DFT results

| crystal | symmetry | case | functional | remark | result | lab value |
|---|---|---|---|---|---|---|
| GeGa3SbSe7 | P3m1 | - | rVV10 | - | softest optical mode frequency at q = 0 (negative if unstable) -78.71 cm-1 | - |
| Ti3Nb2Ru5 | P2/m | +1.6% uniaxial strain along [100] | DFT-LDA | - | electronic DOS in a window of about ±0.2 eV centered on the Fermi energy 0.766 states/eV per atom | - |
| antifluorite dilithium telluride | - | P = 0.5 GPa | GW (G₀W₀@PBE) | - | calculated energy gap 3.7 eV | - |
| CoNiGeSi | Pmmm | - | MACE-MPA-0 (machine-learned potential) | - | arithmetic mean of the Voigt and Reuss shear moduli 24.51 GPa; polycrystalline Young's modulus (Hill) 70.27 GPa; polycrystalline Poisson's ratio ν (Hill average) 0.433; polycrystalline longitudinal sound velocity 5.183 km s⁻¹; aggregate shear-wave velocity VS 1.776 km s⁻¹; Debye temperature (elastic) 265.1 K | - |
| ZnHgSeTe | R3m | - | DFT-LDA | - | formation energy -0.2 eV/atom | - |
| MgCaAsI | Pmm2 | - | DFT (PBEsol) | without LO-TO splitting | top zone-centre optical mode 336 cm-1 | - |
| tin monocarbide | P63/mmc | - | DFT-LDA | - | formation energy 1.4 eV/atom | - |
| In2GaAlO6 | P-6m2 | - | PBE0@PBE | - | calculated energy gap 4.2 eV | - |
| HgGeS2 | - | sheet | HSE06 hybrid DFT | - | calculated energy gap 0.7 eV | - |
| Al3IrRu4Ti2 | P4mm | (001) plane strained biaxially by -0.8% | SevenNet-0 (machine-learned potential) | - | strain energy per atom 1.321 meV per atom; mean in-plane stress σ∥ (positive = tensile) -1.921 GPa | - |
| Ga2PdLi | Fm-3m | - | DFT-LDA | - | electronic DOS in a window of about ±0.2 eV centered on the Fermi energy 0.215 states/eV per atom; ⟨vF⟩ 10.89 10⁵ m/s | - |
| Co2FeAl | Fm-3m | +1% uniaxial strain along [001] | PBE+rVV10L | - | total magnetic moment per atom 1.2 μB/atom | unstrained Co2FeAl (Fm-3m): saturation moment per atom = 1.35 μB (polycrystal, 4.2 K, SQUID magnetometry) |